{"formula": "ordered In₀.₅Ga₀.₅N", "sg": "R3̄m, rhombohedral", "case": "+2% [0001] uniaxial strain", "xc": "DFT (PBEsol)", "elastic constant C33 [GPa]": 404.2, "elastic constant C44 [GPa]": 96.93, "energy relative to the unstrained cell [meV/atom]": 4.859, "uniaxial stress, positive in tension [GPa]": 7.413, "Poisson's ratio (Hill average)": 0.295, "longitudinal speed of sound in a polycrystal [km/s]": 6.231}
{"formula": "wurtzite LiI", "xc": "DFT (PBEsol)", "elastic constant C33 [GPa]": 23.70, "elastic constant C44 [GPa]": 4.27, "Poisson's ratio (Hill average)": 0.371, "longitudinal speed of sound in a polycrystal [km/s]": 2.518, "transverse speed of sound in a polycrystal [km/s]": 1.139, "elastic Debye temperature [K]": 120.7, "experiment": "LiI (Fm-3m): longitudinal speed of sound = 2.85 km/s (298 K); LiI (NaCl structure, Fm-3m): transverse speed of sound = 1.609 km/s (polycrystal, derived from elastic constants and density, VRH average); LiI (rock salt, Fm-3m): Poisson's ratio = 0.261 (single crystal, 295 K, Hill average of single-crystal constants, ultrasonic pulse), Debye temperature = 179.8 K (single crystal, 295 K, from elastic constants, from Hill average velocities, ultrasonic pulse)"}
{"formula": "NbTi₃N₄", "sg": "P4/mmm, tetragonal", "xc": "DFT (r2SCAN)", "elastic constant C33 [GPa]": 656.3, "elastic constant C44 [GPa]": 152.0, "Poisson's ratio (Hill average)": 0.248, "longitudinal speed of sound in a polycrystal [km/s]": 9.420, "transverse speed of sound in a polycrystal [km/s]": 5.452, "elastic Debye temperature [K]": 841.0}
{"formula": "brucite MgH₂O₂", "xc": "PBE+D3(BJ)", "elastic constant C33 [GPa]": 78.48, "elastic constant C44 [GPa]": 29.83, "Poisson's ratio (Hill average)": 0.198, "experiment": "C33 = 46.3 GPa (brucite, trigonal, single crystal, 300 K, Brillouin scattering), C44 = 21.7 GPa (brucite, trigonal, single crystal, 300 K, Brillouin scattering)"}
{"formula": "Ti", "sg": "P6/mmm", "case": "at 3 GPa", "xc": "DFT (PBEsol)", "elastic constant C33 [GPa]": 277.3, "elastic constant C44 [GPa]": 57.76, "Poisson's ratio (Hill average)": 0.282, "longitudinal speed of sound in a polycrystal [km/s]": 6.629, "transverse speed of sound in a polycrystal [km/s]": 3.652, "elastic Debye temperature [K]": 480.9, "experiment": "Ti (P6/mmm) at ambient pressure: C33 = 228.4 GPa (300 K, measured polycrystal stiffness), C44 = 70.5 GPa (300 K, measured polycrystal stiffness); Ti (P63/mmc) at ambient pressure: Poisson's ratio = 0.32 (298 K), longitudinal speed of sound = 6.33 km/s (polycrystal, 293 K), Debye temperature = 430 K (approximate value); Ti (phase not stated) at ambient pressure: transverse speed of sound = 3125 m/s (polycrystal, 293 K, isotropic, unbounded solid)"}
{"formula": "HfSnSe₄", "sg": "I4̄, tetragonal", "xc": "DFT (PBEsol)", "elastic constant C33 [GPa]": 28.74, "elastic constant C44 [GPa]": 11.51, "Poisson's ratio (Hill average)": 0.270, "longitudinal speed of sound in a polycrystal [km/s]": 2.066, "transverse speed of sound in a polycrystal [km/s]": 1.159, "elastic Debye temperature [K]": 123.3}
{"formula": "LiGaO₂", "sg": "I4₁/amd, tetragonal", "xc": "DFT (PBEsol)", "elastic constant C33 [GPa]": 163.2, "elastic constant C44 [GPa]": 118.9, "Poisson's ratio (Hill average)": 0.225, "longitudinal speed of sound in a polycrystal [km/s]": 7.082, "transverse speed of sound in a polycrystal [km/s]": 4.219, "elastic Debye temperature [K]": 676.1, "experiment": "LiGaO2 (orthorhombic, class 2mm, Pna21): transverse speed of sound = 3500 m/s (piezoelectrically stiffened shear mode v4D)"}
{"formula": "hexagonal GaP", "xc": "DFT (PBEsol)", "elastic constant C33 [GPa]": 187.8, "elastic constant C44 [GPa]": 42.30, "Poisson's ratio (Hill average)": 0.245, "Vickers hardness (empirical estimate) [GPa]": 7.856, "longitudinal speed of sound in a polycrystal [km/s]": 6.083, "transverse speed of sound in a polycrystal [km/s]": 3.537, "experiment": "GaP (F-43m): Poisson's ratio = 0.31 (single crystal), longitudinal speed of sound = 6.32 km/s (298 K), transverse speed of sound = 3.75 km/s; GaP (zincblende, F-43m): Knoop hardness = 964 kgf/mm²"}
{"formula": "HfTaNb₂C₄", "sg": "I4̄m2, tetragonal", "xc": "DFT (PBEsol)", "elastic constant C33 [GPa]": 712.0, "elastic constant C44 [GPa]": 182.6, "Poisson's ratio (Hill average)": 0.209, "longitudinal speed of sound in a polycrystal [km/s]": 7.448, "transverse speed of sound in a polycrystal [km/s]": 4.519, "elastic Debye temperature [K]": 663.3}
{"formula": "ordered Sc₀.₅Al₀.₅N", "sg": "R3̄m, rhombohedral", "xc": "DFT (PBEsol)", "elastic constant C33 [GPa]": 510.7, "elastic constant C44 [GPa]": 143.9, "Poisson's ratio (Hill average)": 0.220, "longitudinal speed of sound in a polycrystal [km/s]": 10.25, "transverse speed of sound in a polycrystal [km/s]": 6.137, "elastic Debye temperature [K]": 946.0}
{"formula": "hexagonal WC", "xc": "DFT (PBEsol)", "elastic constant C33 [GPa]": 988.0, "elastic constant C44 [GPa]": 320.9, "Poisson's ratio (Hill average)": 0.210, "longitudinal speed of sound in a polycrystal [km/s]": 7.143, "transverse speed of sound in a polycrystal [km/s]": 4.328, "elastic Debye temperature [K]": 654.2, "experiment": "C33 = 972 GPa (single crystal, ultrasonic pulse-echo), C44 = 328 GPa (single crystal, ultrasonic pulse-echo), Poisson's ratio = 0.22 (298 K), longitudinal speed of sound = 7.04 km/s (ceramic, hot-pressed, 2.8 wt% W2C, about 1% porosity), transverse speed of sound = 4.4 km/s (ceramic, 98.5% dense, sound velocity measurement), Debye temperature = 493 K (hexagonal, calorimetric, computed per mole of metal atoms, not per mole of all atoms, low-temperature specific heat)"}
{"formula": "CaZnSbF", "sg": "P4/nmm, tetragonal", "xc": "DFT (LDA)", "elastic constant C33 [GPa]": 82.61, "elastic constant C44 [GPa]": 2.39, "Poisson's ratio (Hill average)": 0.408, "longitudinal speed of sound in a polycrystal [km/s]": 3.778, "transverse speed of sound in a polycrystal [km/s]": 1.488, "elastic Debye temperature [K]": 189.7}